Calculated properties

crystal	space group	system	functional	remark	result	expt.
(100)-oriented LaNi2P2 surface	I4/mmm, No. 139	4.0 Å thick film	DFT-LDA	-	work function 3.71 eV	-
ThSc3As4	Pm-3m, No. 221	neutral vacant scandium site, 32-atom supercell, elemental reference states	r2SCAN+rVV10	-	formation energy 4.16 eV	-
(010)-oriented Cd3SSeTe surface	Cm, No. 8	4.3 Å thick film	PET-MAD-S 1.6 (machine-learned potential)	-	surface energy 0.28 J/m2	-
(10-10)-oriented wurtzite MgTe surface	P63mc, No. 186	8.0 Å thick film	PW91	-	ionization potential 5.89 eV	-
GaBSb2	P3m1, No. 156	neutral gallium-on-antimony antisite (next to 4 B), 32-atom supercell	r2SCAN meta-GGA	-	mean outward shift of the defect site's first shell of neighbours -0.088 Å; largest shift of a host atom 0.095 Å	-
Ge2Sb2Se5	P-3m1, No. 164	-	rev-vdW-DF2	-	volume 25.1 Å³/atom	-
ordered Sr0.25Ca0.75Pb3	Im-3m, No. 229	neutral vacant lead site, 32-atom supercell	DFT (PBE)	doubtful	density of states within about 0.4 eV of the Fermi level 0.551 states/eV per atom	-
Mg3Au	P63/mmc	(0001) surface, 17.0 Å film	EAM (force field)	-	surface energy 0.31 J/m2	-
Ta2GeTe	Imm2	(010) surface, 5.4 Å film	DFT (PBEsol)	-	mean distance to the nearest neighbour 2.651 Å; distance between the film's outermost nuclei 4.077 Å; shortest distance between two atoms 2.507 Å	-
ordered Sb2Se1.5Te1.5	P-1, No. 2	two-dimensional (2D) nanosheet, 1-layer-thick film	PBE+D3(BJ)	-	mean distance to the nearest neighbour 2.871 Å; height between the outermost atoms 7.602 Å; lattice constant a 4.120 Å; lattice constant b 7.092 Å	-
ordered In0.5Ga0.1Al0.4P	Pm, No. 6	-	HSE06@PBE	-	calculated band gap 1.97 eV	In0.5Ga0.1Al0.4P (alloy, F-43m): smallest direct gap = 2.38 eV (film, 300 K, contactless electroreflectance)
In3Ga2AlP6	P3m1, No. 156	neutral phosphorus-on-indium antisite (site 2 of 3), 36-atom supercell	r2SCAN meta-GGA	-	mean outward shift of the defect site's first shell of neighbours -0.100 Å; largest shift of a host atom 0.203 Å	-